Q: What does PBEsol give for Ba2NbSbTe6 in P-3m1 (at p = 3 GPa)?
A: The volume is 30.8 Å³ per atom.

Task: estimate the PET-MAD-S 1.6+D3(BJ) (machine-learned potential) result for α-O2Pt in P-3m1 (biaxial ε∥ = +1.2%, (0001) plane).
Answer: volume 11.5 Å³ per atom

Q: What does PBE give for rock-salt InN in Fm-3m?
A: The volume is 13.3 Å³ per atom.
When InN (P63mc) is measured, the volume is 15.39 Å³/atom (diffraction).

Q: What does PBE give for Cs2SeBr6 in Fm-3m (-1% biaxial strain in the (001) plane)?
A: The volume is 34.9 Å³ per atom.